DFT results

orthorhombic Ag2 Al2 Cu1 (space group Immm) | EAM (force field) (remark: doubtful: it relaxed to a cell whose proportions differ from the given one's by over 8%) | cell volume per atom 15.9 Å³/atom
cubic perovskite SrTiO3 | SevenNet-0+D3(BJ) (machine-learned potential) | cell volume per atom 12.0 Å³/atom; vs experiment: volume 11.85 Å³/atom (diffraction)
orthorhombic Ni1 Pt1 Si2 (space group Pmn21) | PBEsol | cell volume per atom 13.4 Å³/atom
rhombohedral Bi1 Sb1 Te3 (space group R3m) | PET-OMAD-S+D3(BJ) (machine-learned potential) | cell volume per atom 30.6 Å³/atom